Calculated properties

HLE16 run on monoclinic C2H8MnN2O4Te2 (No. 14), at a pressure of 8 GPa finished: electron band mass = 0.78 m₀
DFT (PBEsol) run on orthorhombic RbSr2BiO5 (No. 71) (remark: doubtful) finished: harmonic average of the effective mass of holes over crystal directions = 2.458 m₀
DFT (PBEsol) run on trigonal Co7Au2 (No. 162) finished: density of states N(E) averaged over approximately E_F ± 0.2 eV = 0.968 states/eV per atom, spin polarization near the Fermi level = -67.17 %, highest spin magnetic moment among all atomic sites = 1.672 Bohr magnetons
PET-OMAD-S (machine-learned potential) run on monoclinic TaAl6 (No. 12) finished: G_Hill = 45.93 GPa, E_Hill = 118.9 GPa, isotropic Poisson ratio (VRH) = 0.294, longitudinal sound speed in the polycrystalline material = 5.628 km/s, transverse acoustic velocity v_T in polycrystalline form = 3.038 km/s, elastic Debye temperature θ_D = 397.9 K
MS1 run on RbIBr2 (R-3m), -1.2% uniaxial strain along [0001] (remark: doubtful) finished: harmonic average of the effective mass of holes over crystal directions = 2.348 m₀
PBEsol+SOC run on orthorhombic ScZr2Au3Al3 (No. 38) finished: density of states N(E) averaged over approximately E_F ± 0.2 eV = 0.412 states/eV per atom
r2SCAN meta-GGA run on monoclinic BaPd2S4 (No. 11), biaxially strained by -0.8% in the (001) plane finished: strain energy E_s = 0.790 meV per atom, average in-plane normal stress (+ tensile, − compressive) = -0.644 GPa
r²SCAN+SOC run on tetragonal CuSiP2 (No. 122) finished: formation energy from the elements = -0.18 eV atom⁻¹
HSE06 hybrid DFT run on B2 YAs finished: density of states N(E) averaged over approximately E_F ± 0.2 eV = 0.283 states/eV per atom, mean Fermi speed = 4.560 10⁵ m/s
HSE06+D3 run on monoclinic C8H8N4O2 (No. 14), at a pressure of 2 GPa finished: unit-cell parameter a = 6.476 Å, b-axis lattice constant = 3.754 Å, c = 14.93 Å, ρ = 1.794 g/cm³, mean nearest-neighbour (NN) spacing = 1.134 Å, distance from hydrogen to the closest atom in its first coordination shell = 1.007 Å
r2SCAN meta-GGA run on rhombohedral V2Ru3Ir3 (No. 166) finished: density of states N(E) averaged over approximately E_F ± 0.2 eV = 0.764 states/eV per atom
HSE06 hybrid DFT run on trigonal InGa2Sb3As6 (No. 156), at the lattice parameters of InGa2Al3As6 finished: calculated band gap = 0.00 eV
PET-OMat-S (machine-learned potential) run on tetragonal Hf5NbCo4 (No. 123) finished: second-order elastic constant C44 = 58.04 GPa, isotropic Poisson ratio (VRH) = 0.347, longitudinal sound speed in the polycrystalline material = 4.160 km/s, transverse acoustic velocity v_T in polycrystalline form = 2.011 km/s, elastic Debye temperature θ_D = 263.8 K
DFT (PBEsol) run on orthorhombic Al2TiO5 (No. 58), +3% biaxial (010) strain at constant perpendicular cell length (remark: doubtful) finished: harmonic average of the effective mass of holes over crystal directions = 4.157 m₀
vdW-DF-cx run on NiGe2 (Cmce) finished: density of states N(E) averaged over approximately E_F ± 0.4 eV = 0.369 states/eV per atom
HSE12 run on tetragonal Nb3Au (No. 129), at the lattice parameters of Nb3Cu finished: density of states N(E) averaged over approximately E_F ± 0.2 eV = 0.600 states/eV per atom
HSE06 hybrid DFT run on trigonal Ir2Ga2Sn (No. 164) finished: density of states N(E) averaged over approximately E_F ± 0.2 eV = 0.354 states/eV per atom, G_Hill = 51.14 GPa, E_Hill = 139.7 GPa, second-order elastic constant C11 = 248.2 GPa, second-order elastic constant C12 = 121.9 GPa, second-order elastic constant C13 = 134.4 GPa
HSE06 hybrid DFT run on trigonal MgLaNi2Sb2 (No. 164) finished: atomic volume = 20.0 Å³/atom
PET-OMat-S (machine-learned potential) run on trigonal PdCu4In3 (No. 156) finished: G_Hill = 15.86 GPa, E_Hill = 44.54 GPa, second-order elastic constant C11 = 102.8 GPa, second-order elastic constant C12 = 80.57 GPa, second-order elastic constant C13 = 49.23 GPa, second-order elastic constant C33 = 130.8 GPa
r2SCAN meta-GGA run on orthorhombic FeIr2Co (No. 59), biaxially strained by -1% in the (001) plane finished: magnetic moment per atom = 1.03 μB per atom
HSE06 hybrid DFT run on Pb3V2O7 (I4/mmm) finished: magnetic moment per atom = 0.17 μB per atom
HSE06 hybrid DFT run on cubic Hg4P6N12O (No. 217) finished: calculated minimum direct energy gap = 2.416 eV
r2SCAN meta-GGA run on NbPt (P2/m) finished: density of states N(E) averaged over approximately E_F ± 0.2 eV = 0.530 states/eV per atom
r2SCAN meta-GGA run on D019 Fe3Ga (No. 194), 120-degree spin ordering finished: density of states N(E) averaged over approximately E_F ± 0.2 eV = 0.734 states/eV per atom, highest spin magnetic moment among all atomic sites = 2.499 Bohr magnetons; vs experimental value: Fe3Ga (Fm-3m): ordered moment = 2.5 μB (for Fe)
vdW-DF2 run on orthorhombic Rb2CsNbO4 (No. 39) finished: electron band mass = 0.55 m₀
PBEsol+D3 run on trigonal ordered Cd0.5Zn0.5Se (No. 156) (remark: without LO-TO splitting) finished: highest Γ-point phonon frequency = 232 cm^-1
HSE06 hybrid DFT run on orthorhombic Sc2SiO5 (No. 62) finished: calculated band gap = 6.12 eV
r2SCAN meta-GGA run on rhombohedral In3Ga4Sb3As4 (No. 160), at a pressure of 1.5 GPa finished: atomic volume = 27.2 Å³/atom
SevenNet-l3i5 (machine-learned potential) run on cubic Co7Al (No. 225), biaxially strained by -0.8% in the (001) plane finished: strain energy E_s = 0.584 meV per atom, average in-plane normal stress (+ tensile, − compressive) = -1.093 GPa
DFT (PBEsol) run on orthorhombic NbNi2 (No. 71) finished: frequency of the lowest Γ-point optical mode (negative values denote imaginary frequencies) = 167.0 cm^-1
vdW-DF2 run on tetragonal YCr4C4 (No. 87) finished: density of states N(E) averaged over approximately E_F ± 0.2 eV = 0.853 states/eV per atom, spin polarization near the Fermi level = 3.46 %, highest spin magnetic moment among all atomic sites = 0.101 Bohr magnetons
rev-vdW-DF2 run on monoclinic MoTaSe4 (No. 12) finished: formation energy from the elements = -0.62 eV atom⁻¹